With PBE+D3(BJ), we obtain for 3R-tungsten diselenide (under an applied pressure of 1 GPa) a calculated minimum vertical band gap of 1.705 eV. As measured, WSe2 (P63/mmc) at ambient pressure has a smallest direct gap of 1.62 eV (300 K, piezoreflectance).